Calculated properties

Task: estimate the DFT (PBEsol) result for Cr4AlSnC2 (P-6m2) (+1.2% biaxial strain in the (0001) plane).
Answer: magnetic moment per atom 0.16 Bohr magnetons per atom

Task: estimate the PBE+D4 result for Cu6S2HCl (C2).
Answer: calculated E_gap 0.43 eV

Q: What does CHGNet 0.3.0 (machine-learned potential) give for Hg2STe (P4/mmm) (pressurized to 3 GPa)?
A: The V/N is 25.0 Å³/atom.

Task: estimate the DFT (PBE) result for VTaCSi (R3m).
Answer: a-axis lattice constant 3.039 Å, c-axis lattice parameter 19.48 Å, density 8.698 g/cm³, mean nearest-neighbour distance 2.228 Å, minimum first-shell coordination distance d_min of C 2.030 Å and longest center-to-vertex distance in the C coordination polyhedron 2.172 Å

Task: estimate the MS2 result for Ru11Mo (Pmm2) (uniaxial strain ε = +1% along [100]).
Answer: V/N 13.5 Å³/atom

Task: estimate the rigid-ion Morse (force field) result for pseudobrookite Fe2TiO5 ((100) in-plane biaxial strain of -1.5%).
Answer: strain energy 4.256 meV/atom and average in-plane normal stress (+ tensile, − compressive) -4.195 GPa

Q: What does DFT (LDA) give for Hg2Cd2SeTe3 (Pmmm) (on the lattice of Pb2Cd2SeTe3) (remark: doubtful)?
A: The density of states N(E) averaged over approximately E_F ± 0.2 eV is 0.473 states/eV per atom.

Q: What does DFT (LDA) give for a 2D sheet of GaTe (fixed GaSe cell)?
A: The average electron effective mass is 0.26 mₑ.

Q: What does DFT (PBE) give for Nb3CN2 (P-6m2)?
A: The density of states N(E) averaged over approximately E_F ± 0.2 eV is 0.416 states/eV per atom.

Task: estimate the PET-OMat-S (machine-learned potential) result for In2GaAl3N6 (Cm) (shear strain of +3% between the [100] and [010] directions).
Answer: strain energy 2.903 meV/atom and shear stress 2.489 GPa

Q: What does hybrid DFT (HSE06) give for crednerite (CuMnO2) (shear strain of +5.4% between the [001] and [010] directions) (remark: not the ground state)?
A: The maximum spin magnetic moment on a single atom is 3.347 μ_B.
Experimentally, unstrained CuMnO2 (C2/m) has an ordered moment of 3.03 μB (for Mn, 4 K, neutron powder diffraction).

Task: estimate the MACE-MPA-0 (machine-learned potential) result for Mg3SnZn2O6 (Cm).
Answer: V/N 13.4 Å³/atom

Task: estimate the DFT (r2SCAN) result for SnSSe (Cm) (Cm order with 42% unlike pairs) (remark: doubtful: it includes the strain energy of another functional's geometry).
Answer: total energy minus that of the Cm configuration in which 50% of pairs are unlike 0.307 meV/atom

Q: What does DFT (PBEsol) give for α-Ta2C (P-3m1) (remark: without LO-TO splitting)?
A: The ω_max(Γ) is 667 cm^-1.

Q: What does PBE0 give for InGaN2 (P3m1)?
A: The calculated minimum vertical band gap is 2.091 eV.
In experiments on In0.5Ga0.5N (alloy, wurtzite, P63mc), the band gap is 1.75 eV (film, 295 K, optical absorption).

Task: estimate the DFT (PBE) result for Na4MgTe2Cl2 (I4/mmm) (under uniaxial strain of -2.25% in the [110] direction, other dimensions fixed) (remark: without LO-TO splitting).
Answer: ω_max(Γ) 287 cm^-1